{"compound": "Ba8Ta16PoO23(PO4)16", "space_group": "C2", "method": "HSE06", "calculated energy band gap [eV]": 2.29}
{"compound": "K3Sr2Ca2Bi3F20", "space_group": "Amm2", "method": "HSE06", "calculated energy band gap [eV]": 5.97}
{"compound": "Sb2Po3", "space_group": "R-3m", "method": "r²SCAN+D4", "calculated energy band gap [eV]": 0.00}
{"compound": "NiIn8Se7", "space_group": "R3m", "method": "HSE06", "calculated energy band gap [eV]": 0.37}
{"compound": "HgC12F23", "space_group": "P-1", "method": "DD-RSH-CAM with spin-orbit coupling", "calculated energy band gap [eV]": 8.33}
{"compound": "Na8HgTe4", "space_group": "P4/mmm", "method": "HSE06", "calculated energy band gap [eV]": 1.53}
{"compound": "Ho6Ir5", "space_group": "Immm", "method": "r²SCAN", "remark": "4f levels left out", "calculated energy band gap [eV]": 0.00}
{"compound": "Ba3Ca4H12BrCl", "space_group": "P-6", "method": "r²SCAN", "calculated energy band gap [eV]": 3.25}
{"compound": "Zn2Hf5O12", "space_group": "P-1", "method": "PBE0", "calculated energy band gap [eV]": 6.53}
{"compound": "SrCa(O2)(OH)2", "space_group": "P2_1/m", "method": "r²SCAN", "calculated energy band gap [eV]": 3.53}
{"compound": "RbTi2(PO4)3", "space_group": "P213", "method": "HSE06", "calculated energy band gap [eV]": 4.50}
{"compound": "NaLiMgSiTe4", "space_group": "I-4", "method": "HSE06", "calculated energy band gap [eV]": 2.42}
{"compound": "Al3Te2S", "space_group": "Cm", "method": "HSEsol", "calculated energy band gap [eV]": 1.95}
{"compound": "Fe2AlB2", "space_group": "P4/mbm", "method": "r²SCAN", "calculated energy band gap [eV]": 0.00, "expt.": "Fe2AlB2 (Cmmm): band gap = 0 eV (metallic, no gap)"}
{"compound": "FePt5I12", "space_group": "I-4m2", "method": "HSE06", "calculated energy band gap [eV]": 0.97}
{"compound": "BiRhO3", "space_group": "Pnma", "method": "HSE06", "calculated energy band gap [eV]": 1.88, "expt.": "band gap = 1.3 eV (powder, diffuse reflectance)"}
{"compound": "ThNiSn", "space_group": "F-43m", "method": "r²SCAN", "calculated energy band gap [eV]": 0.45}
{"compound": "Ruddlesden–Popper SrNd2Al2O7", "method": "HSE06", "remark": "4f levels left out", "calculated energy band gap [eV]": 4.82}
{"compound": "B-tantalum pentoxide", "space_group": "C2/c", "method": "DD-r²SCANH with spin-orbit coupling", "calculated energy band gap [eV]": 5.29, "expt.": "Ta2O5 (phase not stated): band gap = 4.0 eV (n-type)"}
{"compound": "Ge3SeS2", "space_group": "C2/m", "method": "HSE06", "calculated energy band gap [eV]": 0.32}
{"compound": "B-type terbium(III) oxide", "method": "HSE06", "remark": "4f levels left out", "calculated energy band gap [eV]": 5.48, "expt.": "Tb2O3 (Ia-3): band gap = 3.8 eV"}
{"compound": "ZnMo2O7", "space_group": "P2_1/c", "method": "an optimally tuned hybrid with spin-orbit coupling", "calculated energy band gap [eV]": 5.83}
{"compound": "Fr2Sc4O7", "space_group": "P21/c", "method": "r²SCAN+rVV10", "calculated energy band gap [eV]": 4.25}
{"compound": "BaAl2C2", "space_group": "P-3m1", "method": "r²SCANh", "calculated energy band gap [eV]": 0.41}
{"compound": "orthorhombic scandium tungstate", "method": "HSE06", "calculated energy band gap [eV]": 5.85}
{"compound": "BiTcO5", "space_group": "P-1", "method": "HSE06", "calculated energy band gap [eV]": 2.73}
{"compound": "Sr(HS2)(SH)", "space_group": "P21", "method": "HSE06", "calculated energy band gap [eV]": 2.59}
{"compound": "LTT La2NiO4", "method": "HSE06", "calculated energy band gap [eV]": 3.59, "expt.": "La2NiO4 (K2NiF4 type): band gap = 4.0 eV (stoichiometric, insulating)"}
{"compound": "ZrTi3N4", "space_group": "Pm-3m", "method": "HSE06", "calculated energy band gap [eV]": 0.00}
{"compound": "CsVF6", "space_group": "R-3", "system": "start: HSE06", "method": "G0W0 from HSE06 with spin-orbit coupling", "calculated energy band gap [eV]": 7.20}
{"compound": "K3PdH3", "space_group": "P42/mnm", "method": "HSE06", "calculated energy band gap [eV]": 2.49}
{"compound": "Bi3GaAl2Mo2Se13", "space_group": "P312", "method": "HSE06+D3", "calculated energy band gap [eV]": 0.86}